- rhombohedral In₃Al₂P₂Sb₃ [R3m], -1.5% uniaxial strain along [1-100]: PET-OMat-S (machine-learned potential) volume 29.5 Å³/atom
- monoclinic CSi₄ [C2/m]: PET-OMAD-S (machine-learned potential) volume 15.5 Å³/atom
- trigonal Cd₂HgZn₃O₆ [P3m1]: MACE-MPA-0 (machine-learned potential) volume 14.8 Å³/atom
- Mg4CdS5 [R3m]: DFT (PBEsol) volume 23.0 Å³/atom
- AgZrZn2 [P4/mmm]: SOGGA volume 16.3 Å³/atom
- cubic Pd [Fm3̄m], -1.5% biaxial strain in the (111) plane: DFT-LDA volume 13.9 Å³/atom; vs expt.: unstrained Pd (Fm-3m): volume 14.71 Å³/atom (diffraction)
- YFeSi [P4/nmm]: DFT-LDA volume 16.7 Å³/atom
- tetragonal FrGaO₂ [I4̄2d], -1.2% biaxial strain in the (001) plane: DFT (PBEsol) volume 18.0 Å³/atom